compound  space group  method  near-Fermi-level density of states (DOS, window half-width ≈ 0.4 eV) [states/eV per atom]  spin polarisation of the electronic states near the Fermi level [%]  largest on-site spin moment [μ_B]  measured
tetragonal Ti3Cu4  I4/mmm  r2SCAN  0.476  3.66  0.413  ordered moment 0.17 μB (single crystal, for Ti, 5 K, single-crystal neutron diffraction)